Simulation summary

At the DFT-r2SCAN level, Mn2PdAg3O6 (C2/m) shows a largest spin moment on one atom of 3.760 μB.
According to DFT-PBE, manganese dioxide (P42nm) (under uniaxial strain of +0.5% in the [110] direction) has a largest spin moment on one atom of 2.213 μB, an energy relative to the unstrained cell of 0.303 meV/atom and a uniaxial stress, positive in tension of 1.962 GPa. Experimentally, unstrained MnO2 (rutile, P42/mnm) has an ordered moment of 2.34 μB (for Mn, neutron scattering).
According to DFT-r2SCAN, ScAu2FeO4 (P-3m1) (remark: not the ground state) has a largest spin moment on one atom of 4.110 μB.
According to DFT-PBE, TiVO4 (I-4m2) (under uniaxial strain of -2.4% in the [001] direction) has a largest spin moment on one atom of 0.961 μB, an energy relative to the unstrained cell of 2.031 meV/atom and a uniaxial stress, positive in tension of -2.371 GPa.
According to DFT-r2SCAN, Na6NiB4O10 (P-1) has a largest spin moment on one atom of 1.670 μB.
At the DFT-r2SCAN level, CdMnO2 (R-3m) (-1.2% biaxial strain in the (0001) plane) shows a largest spin moment on one atom of 4.501 μB.
At the HSEsol level, AgCrZrSe4 (P2/m) shows a largest spin moment on one atom of 3.237 μB.
According to DFT-PBEsol, spinel cadmium chromium selenide (Fd-3m) has a largest spin moment on one atom of 2.818 μB.
At the PBE+U level, Gd5Ru3Al2 (I213) shows a largest spin moment on one atom of 6.950 μB.
At the PBE+U level, Ba2LaMn4O8 (Cmmm) shows a largest spin moment on one atom of 4.420 μB.
At the DFT-r2SCAN level, V7MnO12F4 (Amm2) shows a largest spin moment on one atom of 4.360 μB.
According to DFT-PBE, Mn8Ni6P7 (P-6) has a largest spin moment on one atom of 3.670 μB.
According to PBE+U, EuB2Se4 (R-3) has a largest spin moment on one atom of 6.750 μB.
According to DFT-r2SCAN, Na2CoNiO4 (Pc) has a largest spin moment on one atom of 3.120 μB.
According to DFT-PBE, ordered Cr2S1.5Se1.5 (R3) (under uniaxial strain of +1.6% in the [0001] direction, other dimensions fixed) has a largest spin moment on one atom of 3.185 μB.
According to PBE+U, Fe2AlF9 (P-3m1) has a largest spin moment on one atom of 4.440 μB.
At the PBE+U level, KLaMnO3 (C2/m) shows a largest spin moment on one atom of 4.470 μB.
At the DFT-PBE level, Zr2NiSiP (C2/m) shows a largest spin moment on one atom of 0.000 μB.
At the PBE+U level, a 2D sheet of vanadium disulfide (+1% in-plane biaxial strain) shows a largest spin moment on one atom of 1.114 μB.
According to DFT-PBEsol, K4CrPtF12 (R-3m) has a largest spin moment on one atom of 1.904 μB.
At the DFT-PBE level, Li2RhNi2C2 (Pbam) shows a largest spin moment on one atom of 0.000 μB.
According to DFT-PBE, MnSe (P63/mmc) has a largest spin moment on one atom of 3.938 μB.
At the PBE+U level, nickel(II) oxide (R-3m) shows a largest spin moment on one atom of 1.751 μB. In the lab, it shows an ordered moment of 1.8 μB (NaCl type, rhombohedrally distorted, for Ni).
At the LAK level, NaKNiF4 (I4mm) (+2.4% isotropic strain within the (001) plane) shows a largest spin moment on one atom of 1.791 μB.
According to DFT (LDA), CdMnTi2O6 (R3) ((0001) in-plane biaxial strain of +1.5%, no out-of-plane cell relaxation) has a largest spin moment on one atom of 4.661 μB.
At the PBE0 level, BaMnSb2 (I4/mmm) (external pressure of 1.5 GPa) shows a largest spin moment on one atom of 4.269 μB. In the lab, BaMnSb2 (I4/mmm) shows an ordered moment of 3.95 μB (for Mn, at 4 K, by neutron diffraction, on a single crystal).
At the DFT-r2SCAN level, CsMnZrF7 (Cmcm) shows a largest spin moment on one atom of 4.650 μB.
According to DFT-r2SCAN, shandite-type Co3Sn2S2 has a largest spin moment on one atom of 0.427 μB. In the lab, it shows an ordered moment of 0.32 μB (rhombohedral shandite-type, kagome Co layers, single crystal, for Co, 2 K, bulk magnetization).
According to PW91, ZrVF6 (I4/mmm) has a largest spin moment on one atom of 2.465 μB.
According to DFT-r2SCAN, Mn2TlO4 (Pnma) has a largest spin moment on one atom of 3.750 μB.
According to PBE+U, Bi2In2Co2O9 (Pbam) has a largest spin moment on one atom of 0.000 μB.
According to DFT-PBE, Nb6Fe8Ni8Si7 (Fm-3m) has a largest spin moment on one atom of 0.320 μB.